First-principles data

SnHgSeTe [R3m] | PET-OMAD-S (machine-learned potential) (remark: without LO-TO splitting) | ω_max(Γ): 127 cm-1
Ba2OBr2 [Ibam] | vdW-DF-cx (remark: without LO-TO splitting) | ω_max(Γ): 420 cm-1
half-Heusler YPtSb, (001) plane strained biaxially by +1% | PET-OMat-S (machine-learned potential) (remark: without LO-TO splitting) | ω_max(Γ): 177 cm-1
CuAuBrI [Pmm2] | vdW-DF-cx (remark: without LO-TO splitting) | ω_max(Γ): 150 cm-1
3C-GaP | r²SCAN (remark: without LO-TO splitting) | ω_max(Γ): 362 cm-1; vs experimental value: highest zone-centre phonon 365 cm⁻¹ (zincblende, quoted experimental phonon frequency)
YTiS3 [Pm-3m] | PET-OMat-S (machine-learned potential) (remark: without LO-TO splitting) | ω_max(Γ): 445 cm-1
ordered Al0.5Ga0.5P [P-4m2], -0.75% uniaxial strain parallel to [110] | GGA-PBEsol (remark: without LO-TO splitting) | ω_max(Γ): 435 cm-1
Heusler Ni2MnSn [Fm-3m] | GGA-PBE (remark: without LO-TO splitting) | ω_max(Γ): 209 cm-1
Co3Pt3Cu2 [R3m] | MACE-MPA-0 (machine-learned potential) (remark: without LO-TO splitting) | ω_max(Γ): 243 cm-1
BVC2 [P6_3mc] | GGA-PBEsol (remark: without LO-TO splitting) | ω_max(Γ): 783 cm-1
ordered Al0.5Ga0.5 [P4/mmm], under 6 GPa | rVV10 (remark: without LO-TO splitting) | ω_max(Γ): 266 cm-1
YScN2 [C2/m], +1.6% uniaxial strain parallel to [100] | GGA-PBEsol (remark: without LO-TO splitting) | ω_max(Γ): 605 cm-1
FeSi-type OsSi | optB88-vdW (remark: without LO-TO splitting) | ω_max(Γ): 472 cm-1
YGaAl2N4 [P3m1] | PET-OMat-S (machine-learned potential) (remark: without LO-TO splitting) | ω_max(Γ): 794 cm-1
ZrCl4 [P2/c], +1.5% biaxial strain in the (010) plane | PBE+D3(BJ) (remark: without LO-TO splitting) | ω_max(Γ): 394 cm-1
InSbSe3 [R3m], +1.5% biaxial strain in the (0001) plane | r2SCAN+D3(BJ) (remark: without LO-TO splitting) | ω_max(Γ): 204 cm-1